Calculated properties

antiperovskite HgMn3N by HSE06 (remark: not the ground state) => volume 14.7 Å³/atom
GeMgPb3Te5 (R3m) by PBEsol0 => volume 30.2 Å³/atom
Sc3GaAlN5 (R3m) by PBEsol => volume 12.9 Å³/atom
β-GaS by rVV10 => volume 22.3 Å³/atom [measured: volume = 21.57 Å³/atom (diffraction)]
cubic AsB (F-43m) by r2SCAN+rVV10 => volume 13.6 Å³/atom [measured: volume = 13.63 Å³/atom (diffraction)]
Hf3Zr2S6Se4 (P3m1), at 1 GPa by rVV10 => volume 23.4 Å³/atom
Ge3O9SiSn (C2) by PBEsol => volume 12.3 Å³/atom
tungsten molybdenum carbide (WMoC2) (Pmm2) by r2SCAN => volume 10.4 Å³/atom
RuAu (P-3m1) by LDA => volume 15.1 Å³/atom
Zr-Ta-Fe compound ZrTaFe2 (P4/mmm) by HSE06 (remark: doubtful) => volume 16.7 Å³/atom
cristobalite-type GeO2 (P4_12_12), +2.25% strain applied along the [100] axis by HISS => volume 16.0 Å³/atom [measured: unstrained GeO2 (P42/mnm): volume = 9.22 Å³/atom (diffraction)]
Pt-Ni-Ga compound PtNi2Ga (I-4m2) by rMS-RPBEl => volume 12.5 Å³/atom